DFT results

We ran DFT (r2SCAN) on Mg6InAl (space group P4/mmm) (remark: metallic, and in good metals electrons carry most of the heat) and found that its electronic contribution to the thermal conductivity at 300 K (Wiedemann–Franz law) is 120 W m⁻¹ K⁻¹, its ratio of bulk modulus to shear modulus is 1.89, its vl is 5.34 km s⁻¹, its speed of sound (transverse waves) is 2.97 km s⁻¹, its Debye sound velocity vD is 3.31 km s⁻¹, its ΘD is 355 K and its minimum lattice thermal conductivity is 0.81 W m⁻¹ K⁻¹.
When Ti₃ZnAl₂ (space group Cmmm) is calculated with DFT (r2SCAN) (remark: metallic, and in good metals electrons carry most of the heat), the electronic contribution to the thermal conductivity at 300 K (Wiedemann–Franz law) is 29 W m⁻¹ K⁻¹, the ratio of bulk modulus to shear modulus is 1.49, the vl is 6.88 km s⁻¹, the speed of sound (transverse waves) is 4.09 km s⁻¹, the Debye sound velocity vD is 4.53 km s⁻¹, the ΘD is 536 K and the minimum lattice thermal conductivity is 1.3 W m⁻¹ K⁻¹.
We ran DFT (r2SCAN) on MgRh₄Zn₂Ge (space group P4/mmm) (remark: metallic, and in good metals electrons carry most of the heat) and found that its electronic contribution to the thermal conductivity at 300 K (Wiedemann–Franz law) is 170 W m⁻¹ K⁻¹, its ratio of bulk modulus to shear modulus is 2.03, its vl is 5.58 km s⁻¹, its speed of sound (transverse waves) is 3.04 km s⁻¹, its Debye sound velocity vD is 3.39 km s⁻¹, its ΘD is 423 K and its minimum lattice thermal conductivity is 1.1 W m⁻¹ K⁻¹.
When ε-HfH2 (space group I4/mmm) is calculated with DFT (r2SCAN) (remark: metallic, and in good metals electrons carry most of the heat), the electronic contribution to the thermal conductivity at 300 K (Wiedemann–Franz law) is 54 W m⁻¹ K⁻¹, the ratio of bulk modulus to shear modulus is 6.30, the vl is 4.01 km s⁻¹, the speed of sound (transverse waves) is 1.45 km s⁻¹, the Debye sound velocity vD is 1.65 km s⁻¹, the ΘD is 240 K and the minimum lattice thermal conductivity is 0.92 W m⁻¹ K⁻¹.
We ran DFT (r2SCAN) on Ta₂AlC (space group R3m) (remark: metallic, and in good metals electrons carry most of the heat) and found that its electronic contribution to the thermal conductivity at 300 K (Wiedemann–Franz law) is 54 W m⁻¹ K⁻¹, its ratio of bulk modulus to shear modulus is 1.64, its vl is 5.67 km s⁻¹, its speed of sound (transverse waves) is 3.29 km s⁻¹, its Debye sound velocity vD is 3.65 km s⁻¹, its ΘD is 448 K and its minimum lattice thermal conductivity is 1.2 W m⁻¹ K⁻¹. When Ta2AlC (211 MAX phase, P63/mmc) is measured, the longitudinal speed of sound is 5350 m/s, the transverse speed of sound is 3250 m/s and the Debye temperature is 326 K (calorimetric).
When LaCuGa₃ (space group I4mm) is calculated with DFT (r2SCAN) (remark: metallic, and in good metals electrons carry most of the heat), the electronic contribution to the thermal conductivity at 300 K (Wiedemann–Franz law) is 37 W m⁻¹ K⁻¹, the ratio of bulk modulus to shear modulus is 1.73, the vl is 4.62 km s⁻¹, the speed of sound (transverse waves) is 2.64 km s⁻¹, the Debye sound velocity vD is 2.94 km s⁻¹, the ΘD is 327 K and the minimum lattice thermal conductivity is 0.77 W m⁻¹ K⁻¹. Measurements on it find a Debye temperature of 328 K (powder, calorimetric, heat capacity).
We ran DFT (r2SCAN) on Ti₃Ge (space group Cmcm) (remark: metallic, and in good metals electrons carry most of the heat) and found that its electronic contribution to the thermal conductivity at 300 K (Wiedemann–Franz law) is 13 W m⁻¹ K⁻¹, its ratio of bulk modulus to shear modulus is 2.18, its vl is 6.07 km s⁻¹, its speed of sound (transverse waves) is 3.23 km s⁻¹, its Debye sound velocity vD is 3.61 km s⁻¹, its ΘD is 427 K and its minimum lattice thermal conductivity is 1.1 W m⁻¹ K⁻¹.
We ran DFT (r2SCAN) on Y2Sc2O (space group P4/mmm) (remark: metallic, and in good metals electrons carry most of the heat) and found that its electronic contribution to the thermal conductivity at 300 K (Wiedemann–Franz law) is 12 W m⁻¹ K⁻¹, its ratio of bulk modulus to shear modulus is 1.50, its vl is 5.51 km s⁻¹, its speed of sound (transverse waves) is 3.27 km s⁻¹, its Debye sound velocity vD is 3.62 km s⁻¹, its ΘD is 386 K and its minimum lattice thermal conductivity is 0.86 W m⁻¹ K⁻¹.
We ran DFT (r2SCAN) on Sc₂S (space group P4/nmm) (remark: metallic, and in good metals electrons carry most of the heat) and found that its electronic contribution to the thermal conductivity at 300 K (Wiedemann–Franz law) is 11 W m⁻¹ K⁻¹, its ratio of bulk modulus to shear modulus is 1.58, its vl is 6.67 km s⁻¹, its speed of sound (transverse waves) is 3.91 km s⁻¹, its Debye sound velocity vD is 4.34 km s⁻¹, its ΘD is 471 K and its minimum lattice thermal conductivity is 1.1 W m⁻¹ K⁻¹.
We ran DFT (r2SCAN) on CaCuAuGe2 (space group I-4m2) (remark: metallic, and in good metals electrons carry most of the heat) and found that its electronic contribution to the thermal conductivity at 300 K (Wiedemann–Franz law) is 43 W m⁻¹ K⁻¹, its ratio of bulk modulus to shear modulus is 2.87, its vl is 4.02 km s⁻¹, its speed of sound (transverse waves) is 1.96 km s⁻¹, its Debye sound velocity vD is 2.20 km s⁻¹, its ΘD is 246 K and its minimum lattice thermal conductivity is 0.62 W m⁻¹ K⁻¹.
We ran DFT (r2SCAN) on SrNi₂P₂ (space group I4/mmm) (remark: metallic, and in good metals electrons carry most of the heat) and found that its electronic contribution to the thermal conductivity at 300 K (Wiedemann–Franz law) is 24 W m⁻¹ K⁻¹, its ratio of bulk modulus to shear modulus is 1.88, its vl is 5.13 km s⁻¹, its speed of sound (transverse waves) is 2.86 km s⁻¹, its Debye sound velocity vD is 3.18 km s⁻¹, its ΘD is 370 K and its minimum lattice thermal conductivity is 0.92 W m⁻¹ K⁻¹. Measurements on SrNi2P2 (Immm) find a Debye temperature of 348 K (calorimetric, specific heat).
We ran DFT (r2SCAN) on Mn₃B₄ (space group Immm) (remark: metallic, and in good metals electrons carry most of the heat) and found that its electronic thermal conductivity at 300 K from the Wiedemann–Franz law (PBEsol) is 22 W m⁻¹ K⁻¹, its ratio of bulk modulus to shear modulus is 1.33, its vl is 8.96 km s⁻¹, its speed of sound (transverse waves) is 5.49 km s⁻¹, its Debye sound velocity vD is 6.06 km s⁻¹, its ΘD is 897 K and its minimum lattice thermal conductivity is 2.7 W m⁻¹ K⁻¹.
We ran DFT (r2SCAN) on L10 FePd (remark: metallic, and in good metals electrons carry most of the heat) and found that its electronic thermal conductivity at 300 K from the Wiedemann–Franz law (PBEsol) is 320 W m⁻¹ K⁻¹, its ratio of bulk modulus to shear modulus is 2.45, its vl is 5.30 km s⁻¹, its speed of sound (transverse waves) is 2.72 km s⁻¹, its Debye sound velocity vD is 3.05 km s⁻¹, its ΘD is 380 K and its minimum lattice thermal conductivity is 1.0 W m⁻¹ K⁻¹.
When Ba2CuO4 (space group I4/mmm) is calculated with DFT (r2SCAN) (remark: metallic, and in good metals electrons carry most of the heat), the electronic thermal conductivity at 300 K from the Wiedemann–Franz law (PBEsol) is 9.6 W m⁻¹ K⁻¹, the ratio of bulk modulus to shear modulus is 2.09, the vl is 5.02 km s⁻¹, the speed of sound (transverse waves) is 2.72 km s⁻¹, the Debye sound velocity vD is 3.03 km s⁻¹, the ΘD is 367 K and the minimum lattice thermal conductivity is 0.96 W m⁻¹ K⁻¹.
When Ir₂ZnB₂ (space group I4/mmm) is calculated with DFT (r2SCAN) (remark: metallic, and in good metals electrons carry most of the heat), the electronic contribution to the thermal conductivity at 300 K (Wiedemann–Franz law) is 70 W m⁻¹ K⁻¹, the ratio of bulk modulus to shear modulus is 2.00, the vl is 5.40 km s⁻¹, the speed of sound (transverse waves) is 2.96 km s⁻¹, the Debye sound velocity vD is 3.30 km s⁻¹, the ΘD is 440 K and the minimum lattice thermal conductivity is 1.3 W m⁻¹ K⁻¹.
When Mg3RhAu2In3 (space group P-62m) is calculated with DFT (r2SCAN) (remark: metallic, and in good metals electrons carry most of the heat), the electronic contribution to the thermal conductivity at 300 K (Wiedemann–Franz law) is 51 W m⁻¹ K⁻¹, the ratio of bulk modulus to shear modulus is 2.80, the vl is 3.75 km s⁻¹, the speed of sound (transverse waves) is 1.84 km s⁻¹, the Debye sound velocity vD is 2.07 km s⁻¹, the ΘD is 230 K and the minimum lattice thermal conductivity is 0.57 W m⁻¹ K⁻¹.
When Mg₂Si (space group P-62m) is calculated with DFT (r2SCAN) (remark: metallic, and in good metals electrons carry most of the heat), the electronic contribution to the thermal conductivity at 300 K (Wiedemann–Franz law) is 17 W m⁻¹ K⁻¹, the ratio of bulk modulus to shear modulus is 1.63, the vl is 7.15 km s⁻¹, the speed of sound (transverse waves) is 4.16 km s⁻¹, the Debye sound velocity vD is 4.61 km s⁻¹, the ΘD is 510 K and the minimum lattice thermal conductivity is 1.2 W m⁻¹ K⁻¹. When Mg2Si (Fm-3m) is measured, the mean speed of sound is 5.35 km/s (resonant ultrasound) and the Debye temperature is 450 K.
When CaB₄ (space group P4/mbm) is calculated with DFT (r2SCAN) (remark: metallic, and in good metals electrons carry most of the heat), the electronic contribution to the thermal conductivity at 300 K (Wiedemann–Franz law) is 29 W m⁻¹ K⁻¹, the ratio of bulk modulus to shear modulus is 1.22, the vl is 10.8 km s⁻¹, the speed of sound (transverse waves) is 6.78 km s⁻¹, the Debye sound velocity vD is 7.47 km s⁻¹, the ΘD is 1017 K and the minimum lattice thermal conductivity is 2.8 W m⁻¹ K⁻¹.
We ran DFT (r2SCAN) on MgPdAgZn (space group F-43m) (remark: metallic, and in good metals electrons carry most of the heat) and found that its electronic contribution to the thermal conductivity at 300 K (Wiedemann–Franz law) is 130 W m⁻¹ K⁻¹, its ratio of bulk modulus to shear modulus is 3.57, its vl is 4.28 km s⁻¹, its speed of sound (transverse waves) is 1.93 km s⁻¹, its Debye sound velocity vD is 2.18 km s⁻¹, its ΘD is 260 K and its minimum lattice thermal conductivity is 0.73 W m⁻¹ K⁻¹.
We ran DFT (r2SCAN) on ScZrNi₄Al₂ (space group P-6m2) (remark: metallic, and in good metals electrons carry most of the heat) and found that its electronic contribution to the thermal conductivity at 300 K (Wiedemann–Franz law) is 23 W m⁻¹ K⁻¹, its ratio of bulk modulus to shear modulus is 2.68, its vl is 5.92 km s⁻¹, its speed of sound (transverse waves) is 2.95 km s⁻¹, its Debye sound velocity vD is 3.32 km s⁻¹, its ΘD is 406 K and its minimum lattice thermal conductivity is 1.1 W m⁻¹ K⁻¹.
We ran DFT (r2SCAN) on Ta₅Sb₄ (space group I4/m) (remark: metallic, and in good metals electrons carry most of the heat) and found that its electronic contribution to the thermal conductivity at 300 K (Wiedemann–Franz law) is 16 W m⁻¹ K⁻¹, its ratio of bulk modulus to shear modulus is 1.92, its vl is 3.93 km s⁻¹, its speed of sound (transverse waves) is 2.18 km s⁻¹, its Debye sound velocity vD is 2.43 km s⁻¹, its ΘD is 262 K and its minimum lattice thermal conductivity is 0.61 W m⁻¹ K⁻¹.
We ran DFT (r2SCAN) on Sc₃Pd₂Ga (space group P4/mmm) (remark: metallic, and in good metals electrons carry most of the heat) and found that its electronic contribution to the thermal conductivity at 300 K (Wiedemann–Franz law) is 32 W m⁻¹ K⁻¹, its ratio of bulk modulus to shear modulus is 2.88, its vl is 4.94 km s⁻¹, its speed of sound (transverse waves) is 2.40 km s⁻¹, its Debye sound velocity vD is 2.70 km s⁻¹, its ΘD is 306 K and its minimum lattice thermal conductivity is 0.78 W m⁻¹ K⁻¹.
When 1T-CoTe₂ is calculated with r²SCAN+rVV10 (remark: metallic, and in good metals electrons carry most of the heat), the electronic part of the thermal conductivity (WF law, r2SCAN, 300 K) is 27 W m⁻¹ K⁻¹, the ratio of bulk modulus to shear modulus is 2.19, the vl is 3.35 km s⁻¹, the speed of sound (transverse waves) is 1.79 km s⁻¹, the Debye sound velocity vD is 2.00 km s⁻¹, the ΘD is 211 K and the minimum lattice thermal conductivity is 0.48 W m⁻¹ K⁻¹. Measurements on CoTe2 (orthorhombic marcasite, Pnnm) find a Debye temperature of 273.1 K (single crystal, calorimetric, heat capacity).
We ran DFT (r2SCAN) on Hf₂GeSb₃ (space group P-4m2) (remark: metallic, and in good metals electrons carry most of the heat) and found that its electronic contribution to the thermal conductivity at 300 K (Wiedemann–Franz law) is 18 W m⁻¹ K⁻¹, its ratio of bulk modulus to shear modulus is 2.00, its vl is 4.10 km s⁻¹, its speed of sound (transverse waves) is 2.25 km s⁻¹, its Debye sound velocity vD is 2.51 km s⁻¹, its ΘD is 265 K and its minimum lattice thermal conductivity is 0.60 W m⁻¹ K⁻¹.
When YMgSn₂ (space group P4/mmm) is calculated with DFT (r2SCAN) (remark: metallic, and in good metals electrons carry most of the heat), the electronic thermal conductivity at 300 K from the Wiedemann–Franz law (PBEsol) is 44 W m⁻¹ K⁻¹, the ratio of bulk modulus to shear modulus is 2.60, the vl is 3.93 km s⁻¹, the speed of sound (transverse waves) is 1.98 km s⁻¹, the Debye sound velocity vD is 2.22 km s⁻¹, the ΘD is 227 K and the minimum lattice thermal conductivity is 0.52 W m⁻¹ K⁻¹.
When BaSrGa2Ge2 (space group P63/mmc) is calculated with DFT (r2SCAN) (remark: metallic, and in good metals electrons carry most of the heat), the electronic contribution to the thermal conductivity at 300 K (Wiedemann–Franz law) is 5.4 W m⁻¹ K⁻¹, the ratio of bulk modulus to shear modulus is 1.22, the vl is 4.34 km s⁻¹, the speed of sound (transverse waves) is 2.72 km s⁻¹, the Debye sound velocity vD is 2.99 km s⁻¹, the ΘD is 299 K and the minimum lattice thermal conductivity is 0.61 W m⁻¹ K⁻¹.
When SrPt₂GaAl (space group I-4m2) is calculated with DFT (r2SCAN) (remark: metallic, and in good metals electrons carry most of the heat), the electronic contribution to the thermal conductivity at 300 K (Wiedemann–Franz law) is 58 W m⁻¹ K⁻¹, the ratio of bulk modulus to shear modulus is 3.39, the vl is 3.80 km s⁻¹, the speed of sound (transverse waves) is 1.75 km s⁻¹, the Debye sound velocity vD is 1.97 km s⁻¹, the ΘD is 217 K and the minimum lattice thermal conductivity is 0.55 W m⁻¹ K⁻¹.
When Sc₄Mg₃Zr (space group P4/mmm) is calculated with DFT (r2SCAN) (remark: metallic, and in good metals electrons carry most of the heat), the electronic contribution to the thermal conductivity at 300 K (Wiedemann–Franz law) is 14 W m⁻¹ K⁻¹, the ratio of bulk modulus to shear modulus is 1.78, the vl is 5.65 km s⁻¹, the speed of sound (transverse waves) is 3.20 km s⁻¹, the Debye sound velocity vD is 3.56 km s⁻¹, the ΘD is 370 K and the minimum lattice thermal conductivity is 0.82 W m⁻¹ K⁻¹.
We ran DFT (r2SCAN) on L12 ZrIr₃ (space group Pm-3m) (remark: metallic, and in good metals electrons carry most of the heat) and found that its electronic contribution to the thermal conductivity at 300 K (Wiedemann–Franz law) is 78 W m⁻¹ K⁻¹, its ratio of bulk modulus to shear modulus is 1.75, its vl is 5.34 km s⁻¹, its speed of sound (transverse waves) is 3.04 km s⁻¹, its Debye sound velocity vD is 3.38 km s⁻¹, its ΘD is 404 K and its minimum lattice thermal conductivity is 1.0 W m⁻¹ K⁻¹.
When EuCu₄P₃ (space group P4/mmm) is calculated with DFT (r2SCAN) (remark: metallic, and in good metals electrons carry most of the heat), the electronic thermal conductivity at 300 K from the Wiedemann–Franz law (PBEsol) is 46 W m⁻¹ K⁻¹, the ratio of bulk modulus to shear modulus is 1.95, the vl is 5.19 km s⁻¹, the speed of sound (transverse waves) is 2.87 km s⁻¹, the Debye sound velocity vD is 3.20 km s⁻¹, the ΘD is 386 K and the minimum lattice thermal conductivity is 1.0 W m⁻¹ K⁻¹.
When MgPdPtAg (space group Pmmm) is calculated with DFT (r2SCAN) (remark: metallic, and in good metals electrons carry most of the heat), the electronic contribution to the thermal conductivity at 300 K (Wiedemann–Franz law) is 160 W m⁻¹ K⁻¹, the ratio of bulk modulus to shear modulus is 2.69, the vl is 4.31 km s⁻¹, the speed of sound (transverse waves) is 2.15 km s⁻¹, the Debye sound velocity vD is 2.41 km s⁻¹, the ΘD is 286 K and the minimum lattice thermal conductivity is 0.76 W m⁻¹ K⁻¹.
We ran DFT (r2SCAN) on Hf₅Ga₂C₃ (space group R-3m) (remark: metallic, and in good metals electrons carry most of the heat) and found that its electronic contribution to the thermal conductivity at 300 K (Wiedemann–Franz law) is 35 W m⁻¹ K⁻¹, its ratio of bulk modulus to shear modulus is 1.33, its vl is 5.32 km s⁻¹, its speed of sound (transverse waves) is 3.26 km s⁻¹, its Debye sound velocity vD is 3.60 km s⁻¹, its ΘD is 430 K and its minimum lattice thermal conductivity is 1.1 W m⁻¹ K⁻¹.